First-principles data

formula & symmetry & system & experiment & functional & remark & result \\
\hline
PtTi$_{2}$ & I4/mmm, no. 139 & - & - & EAM (force field) & - & min. optical phonon freq. at Γ (imag. as negative) 156.7 cm-1 \\
MAX-phase GaTi$_{2}$C & - & - & - & SOGGA & - & average DOS within approximately ±0.4 eV of the Fermi level 0.376 states/eV per atom \\
SnInNi$_{2}$ & Pmm2, no. 25 & V$_\text{In}^{0}$ (next to 2 In, 6 Ni and 1 Sn), 24-atom supercell & - & DFT-PBEsol & - & average DOS within approximately ±0.4 eV of the Fermi level 0.547 states/eV per atom \\
Hf$_{5}$S$_{3}$Se$_{5}$Te$_{2}$ & P3m1, no. 156 & Se$_\text{S}^{0}$ (site 3 of 3), 45-site supercell, all Δμ = 0 relative to the elemental phases & - & rVV10 & - & formation energy 0.58 eV \\
Al$_{2}$Ga$_{2}$Yb (100) surface & I4/mmm, no. 139 & 6.2 Å thick film & - & DFT-HSE06 & - & theoretical E$_{gap}$ 0.00 eV \\
Zr2Ti2CrN5 & I4mm & (110) surface, 8.7 Å film & - & MS-B86bl & not the ground state & average DOS within approximately ±0.2 eV of the Fermi level 0.307 states/eV per atom; spin polarisation in the vicinity of the Fermi level -19.97 %; largest single-site spin moment (m$_{max}$) 3.351 μ_B \\
MoTa & - & (001)-cut slab, thickness ≈ 11 Å, indexed as {110} in the underlying cubic cell, Nb substituted for the outermost Ta & - & HLE17 & - & average DOS within approximately ±0.2 eV of the Fermi level 0.765 states/eV per atom \\
PdY$_{2}$Ca (110) surface & P4/mmm, no. 123 & 10.0 Å thick film & - & DFT-HSE06 & - & theoretical E$_{gap}$ 0.00 eV \\
AlB$_{2}$P$_{2}$As (100) surface & C2, no. 5 & 5.1 Å thick film & - & DFT-HSE06 & - & ionisation energy 5.43 eV \\
Zr$_{4}$CSb$_{2}$As (11$\bar{2}$0) surface & P$\bar{3}$m1, no. 164 & 3.6 Å thick film & - & DFT-PBEsol & - & surface energy γ 1.27 J/m2 \\
B8 MgTe & - & - & MgTe (P63mc): volume 32.42 Å³/atom (diffraction) & DFT-r2SCAN & - & cell volume per atom 26.3 Å³ per atom \\
In2HfSiO7 & Cm & Ge substituting for In, 1 in 6 & - & vdW-DF3-opt2 & doubtful: it includes the strain energy of another functional's geometry & energy of substitution 1.45 eV \\
WTaGe$_{2}$Si$_{2}$ (110) surface & P4/mmm, no. 123 & 6.9 Å thick film & - & SevenNet-l3i5 (machine-learned potential) & - & surface energy γ 1.28 J/m2 \\
GdRbO$_{2}$ & R$\bar{3}$m, no. 166 & - & - & DFT-HSE06 & - & theoretical E$_{gap}$ 4.60 eV \\
Pt$_{4}$La$_{4}$Sr (100) surface & I4/m, no. 87 & 4.8 Å thick film & - & SevenNet-l3i5 (machine-learned potential) & - & surface energy γ 0.50 J/m2 \\
Ti3HfCN3 & Amm2 & neutral C vacancy, 32-atom cell, from the pure elements & - & DFT-HSE06 & doubtful: it includes the strain energy of another functional's geometry & formation energy 1.70 eV \\